Simulation summary

Calculations on MnN$_{2}$Se$_{2}$ in P$\bar{3}$m1 with rev-vdW-DF2 yield a volume per atom of 20.6 Å³ per atom. With GGA-PBEsol, we obtain for LaPdCuZn in R3m ((0001) biaxial strain, ε = -0.5%) a volume per atom of 19.3 Å³ per atom. With GGA-PBEsol, we obtain for CaCoAs$_{2}$ in P4/nmm (pressurized to 6 GPa) a volume per atom of 16.9 Å³ per atom. Calculations on Ag$_{4}$La$_{3}$SbO$_{4}$S$_{4}$ in I4mm with SevenNet-0 (machine-learned potential) yield a volume per atom of 18.7 Å³ per atom. Calculations on Zr$_{5}$TaSiC$_{3}$ in P3m1 with PET-OMat-S (machine-learned potential) yield a volume per atom of 16.7 Å³ per atom. Calculations on Ti$_{3}$MoCo$_{2}$Si$_{3}$ in Amm2 ((001) biaxial strain, ε = -2%) with HSE yield a volume per atom of 13.0 Å³ per atom. With SevenNet-l3i5 (machine-learned potential), we obtain for Sb$_{2}$Te$_{3}$ in R$\bar{3}$c (under uniaxial strain of +2% in the [1$\bar{1}$00] direction) a volume per atom of 38.2 Å³ per atom. In the lab, unstrained Sb2Te3 (R-3m) shows a volume of 31.97 Å³/atom (302 K, diffraction). With r2SCAN-L, we obtain for U2N2S in P-3m1 (remark: doubtful) a volume per atom of 17.1 Å³ per atom. With PET-OMat-S (machine-learned potential), we obtain for Mn$_{5}$Ga$_{2}$Si in I4/mmm a volume per atom of 12.3 Å³ per atom. With MS-B86bl, we obtain for Ta$_{8}$Si in I4/mmm a volume per atom of 17.3 Å³ per atom. Calculations on Cu$_{2}$MoO$_{4}$ in Fd$\bar{3}$m with r²SCAN yield a volume per atom of 11.3 Å³ per atom. With r2SCAN+rVV10, we obtain for Pb2SnC2 in Imm2 a volume per atom of 21.2 Å³ per atom.